Simulation summary

When Li3NbO4 in I-42m is calculated with r2SCAN+rVV10, the cell volume per atom is 11 A^3/atom. When Li3NbO4 (C2/m) is measured, the volume is 9.48 Å³/atom (300 K, diffraction).

We ran DFT-PBE on NbW₂B₄ in Immm, orthorhombic and found that its cell volume per atom is 10 A^3/atom.